Computed values

Crystal & Space group & System & Method & Remark & Atomic volume [Å3/atom] & experimental value \\
\hline
Sn2CdO3 & P21/m & - & vdW-DF3-opt1 & - & 17.0 & - \\
Li2MgSnS4 & I-4 & - & r²SCAN & - & 22.2 & - \\
orthorhombic Cl1 Mn1 O3 & #36 & 2 GPa & HSE06+D3 & - & 16.3 & - \\
Ba2WCuO6 & I4/mmm & - & SevenNet-0 (machine-learned potential) & - & 14.1 & Ba2WCuO6 (I4/m): volume 13.37 Å³/atom (diffraction) \\
rhombohedral Al3 Co1 W2 & #166 & - & EAM (force field) & doubtful: it relaxed to a cell whose proportions differ from the given one's by over 8% & 15.3 & - \\
tetragonal Ag2 As2 Ba1 & #139 & uniaxial strain ∥ [001]: +1.6% & GGA-PBEsol & - & 22.7 & unstrained Ag2 As2 Ba1 (I4/mmm): volume 23.02 Å³/atom (295 K, diffraction) \\
monoclinic Cu1 O8 S2 Zn1 & #12 & - & GGA-PBEsol & - & 11.1 & - \\
BaAl2SnO6 & P4/mmm & - & MACE-MPA-0 (machine-learned potential) & - & 11.3 & - \\
InGa7Se7S & P3m1 & +2% biaxial strain in the (0001) plane & PET-OMAD-S+D3(BJ) (machine-learned potential) & - & 23.8 & - \\
tetragonal ordered Ta$_3$W$_{0.5}$Mo$_{0.5}$ & #139 & +0.5% equibiaxial strain in (110) & GGA-PBEsol & - & 17.1 & - \\
Xe & Fmmm & - & rVV10 & - & 59.8 & - \\
monoclinic Al2 In1 N2 Sb1 & #8 & - & HSE & - & 18.2 & - \\
tetragonal F4 Gd3 S2 & #139 & uniaxial strain ∥ [001]: -3% & PET-OMat-S (machine-learned potential) & - & 16.7 & - \\
VIrRhCo & Pmmm & at 2 GPa & r²SCAN & - & 12.6 & - \\
rhombohedral Sb2 Si1 Te4 & #160 & R3m atomic arrangement with 10% mixed pairs & r2SCAN+rVV10 & - & 29.7 & - \\
Ta3Ge & I-4 & -1.5% biaxial strain in the (001) plane & GGA-PBEsol & - & 16.7 & - \\
hexagonal Ga2 Ni2 S5 & #194 & - & r2SCAN+rVV10 & - & 17.6 & - \\
tetragonal Fe1 Pd12 Pt3 & #123 & 2.5 GPa & GGA-PBEsol & - & 14.3 & - \\
δ-gallium monoselenide & #186 & uniaxial strain ∥ [1$\bar{1}$00]: +2.4% & HSE06+D3 & - & 25.3 & unstrained GaSe (P63mc): volume 24.41 Å³/atom (diffraction) \\
double perovskite strontium aluminum niobate & - & +1.5% equibiaxial strain in (001) & r²SCAN & - & 12.0 & - \\
orthorhombic Bi1 Hf4 Ni4 Sb3 & #25 & - & r2SCAN+D3(BJ) & - & 20.8 & - \\
monoclinic In1 Nb2 O6 & #12 & - & r²SCAN & - & 13.5 & - \\
Lu4BiSbS4 & P4/mmm & - & MACE-MPA-0 (machine-learned potential) & doubtful: it relaxed to a cell whose proportions differ from the given one's by over 8% & 26.1 & - \\
monoclinic Au4 Cu5 Ta1 & #12 & - & EAM (force field) & - & 14.4 & - \\
tetragonal Li (elemental lithium) & #139 & - & PET-OMat-S (machine-learned potential) & doubtful & 20.1 & Li (Im-3m): volume 21.61 Å³/atom (293 K, diffraction) \\
In4AlN4Sb & R3m & -2% biaxial strain in the (0001) plane & PET-MAD-S 1.6 (machine-learned potential) & - & 17.1 & - \\
Sc2SbAs & R-3m & - & r²SCAN & - & 23.0 & - \\
rhombohedral Pt2 Se3 & #166 & - & r2SCAN+rVV10 & - & 20.3 & - \\
hexagonal ZrGe (zirconium monogermanide) & #194 & - & TPSS & - & 21.1 & - \\
CsRbLa2O4 & P-6m2 & -2% uniaxial strain along [1-100] & HSE & - & 20.2 & - \\
monoclinic Fe1 Ga1 O8 Ta2 & #8 & - & HSE & - & 12.6 & - \\
Pd7In & I4/mmm & at 5 GPa & MACE-MPA-0 (machine-learned potential) & - & 15.5 & - \\